First-principles data

## SnGeSi2O8 (P1)
SevenNet-0 (machine-learned potential) results
ΘD (elastic): 328.8 K

## Ag3Pd (Pm-3m, #221)
EAM (force field) results
isotropic shear modulus μ (Hill approximation): 36.69 GPa
Young's modulus E in the Hill approximation: 99.23 GPa
frequency of the highest optical mode at Γ in the computed cell: 186.2 cm⁻¹
ΔE_mix vs. Fm-3m Ag and Fm-3m Pd: 60.54 meV/atom
Poisson's ratio (Voigt–Reuss–Hill average): 0.352
isotropic aggregate VP: 3.839 km s⁻¹

## CoCu (P-6m2, #187)
MACE-MPA-0 (machine-learned potential) results
minimum optical phonon frequency ω_min at the Γ point (imaginary modes negative): 109.6 cm⁻¹

## BaFe2PAs (I4mm, #107), (100)-oriented surface, 3.8 Å thick film
DFT-LDA results
calculated bandgap: 0.00 eV

## Ga3AlN3P (P3m1, #156), neutral aluminum vacancy defect, 32 atoms per supercell, pure elements as reference
SevenNet-l3i5 (machine-learned potential) results
defect formation energy: 1.04 eV

## zinc silicon nitride (P3m1, #156), (11-20)-oriented surface, 6.1 Å thick film
DFT-LDA results
specific surface energy: 1.65 J/m2

## Pt3Au (C2/c, #15), (001)-oriented surface, 4.6 Å thick film
GGA-PBE results
specific surface energy: 1.57 J/m2

## MgSnBr6, 2D slab
GGA-PBE results
unit-cell parameter a: 6.809 Å
⟨dNN⟩: 2.664 Å
thickness between the outermost atoms: 3.081 Å
mean bond length at the Br site for 2-fold coordination: 2.679 Å

## ZnO (P42/mnm), (110) surface, 9.8 Å film
HSE06@PBE results
ionisation energy: 7.32 eV
experimental value: ZnO (P63mc): ionisation energy = 7.47 eV (valence band maximum relative to vacuum)

## HfSnS2Se2 (P2/m, #10), 2D slab, 1-layer slab
DFT-LDA results
remark: doubtful: it includes the strain energy of another functional's geometry
ΔEf: -0.83 eV/atom

## HfSnO4 (P21/m, #11), (001)-oriented surface, 13.6 Å thick film
DFT-LDA results
E_vac − E_CBM: 4.85 eV

## TiNb4AlC2 (P-6m2)
GGA-PBE results
density of states N(E) averaged over approximately EF ± 0.4 eV: 0.683 states/eV per atom

## Cs4SnTeS3 (R3m, #160)
PET-OMAD-S (machine-learned potential) results
volume per atom: 39.9 Å^3/atom

## Mg2SnSiN4 (I-4, #82), (100)-oriented surface, 4.7 Å thick film
r2SCAN+D3(BJ) results
ionisation energy: 4.49 eV

## SnSi7C8 (Pm, #6), neutral carbon-on-silicon antisite defect (site 5 of 7), 32 atoms per supercell, pure elements as reference
r²SCAN results
defect formation energy: 4.64 eV

## RbKNiF6 (F-43m, #216)
SevenNet-l3i5 (machine-learned potential) results
B0: 19 GPa

## Sc2AlN3 (P-3m1, #164)
GGA-PBE results
volume per atom: 10.5 Å^3/atom

## Co2NiCu2 (Immm, #71)
MACE-MPA-0 (machine-learned potential) results
remark: without LO-TO splitting
highest phonon wavenumber at q = 0 (without LO–TO splitting): 235 cm⁻¹

## ZrNbCN (R3m), neutral Zr vacancy, 28-atom cell, from the pure elements
DFT-LDA results
defect formation energy: 4.79 eV

## 2H-molybdenum ditelluride, 2D slab, 1-layer slab
HSE06@PBE results
ionisation energy: 4.90 eV
experimental value: MoTe2 (P63/mmc): ionisation energy = 4.9 eV ((0001) face, photoemission)

## PbSn4Se5 (I4/mmm, #139)
GGA-PBE results
B0: 48 GPa

## Li2N2SO5 (C2, #5)
DFT-LDA results
average distance from O to the nearest atom: 1.249 Å
average distance from S to the nearest atom: 1.658 Å

## CdTeMoO6 (P-421m), sheet, 2 layers
PBE0@PBE results
calculated minimum vertical band gap: 5.361 eV
experimental value: bulk CdTeMoO6 (tetragonal, P-421m): band gap = 3.59 eV

## HfNCl (R-3m), sheet, 2 layers
GGA-PBEsol results
ionisation energy: 6.59 eV

## LaLuTa2O8 (P2)
GGA-PBEsol results
formation energy referenced to the P2/c phases of LuTaO4 and LaTaO4: 17.95 meV/atom

## Zn4TeSSe2 (Pm, #6)
DFT-LDA results
volume per atom: 21.9 Å^3/atom

## WMo6 (C2/m, #12), (110)-oriented surface, 12.9 Å thick film
GGA-PBEsol results
⟨dNN⟩: 2.622 Å
film thickness measured between the outermost atomic centers: 11.91 Å
smallest interatomic separation: 2.507 Å

## stishovite (silica) (P42/mnm, #136), neutral fluorine in an interstitial position, supercell of 24 atoms
HSE06@PBE results
calculated largest energy gap near the Fermi level: 3.901 eV
calculated energy gap between occupied and unoccupied states: 3.349 eV
total spin magnetic moment of the cell: 1 μ_B
highest spin moment of any atom: 0.381 μ_B
experimental value: undoped SiO2 (P42/mnm): optical gap = 8.75 eV (single crystal, 290 K, optical absorption threshold)

## Cu3Au-type Pt3Cd, neutral platinum vacancy defect, 32-atom cell, Pt-rich growth conditions
GGA-PBEsol results
defect formation energy: 1.26 eV

## Au (Fm-3m), (110) surface, 17.3 Å film
PBEsol+D3(BJ) results
electron work function: 5.12 eV
experimental value: work function = 5.2 eV (fcc, single crystal, (110) face)

## BaCdAsF (P4/nmm, #129), (100)-oriented surface, 8.8 Å thick film
rSCAN results
remark: doubtful: it includes the strain energy of another functional's geometry
specific surface energy: 0.66 J/m2

## BaSrTiSnO6 (Pmmm, #47)
GGA-PBE results
remark: doubtful: the cell and its end members may not have kept one structure
formation energy referenced to the P4/mmm phases of Ba2TiSnO6 and Sr2TiSnO6: 2.107 meV/atom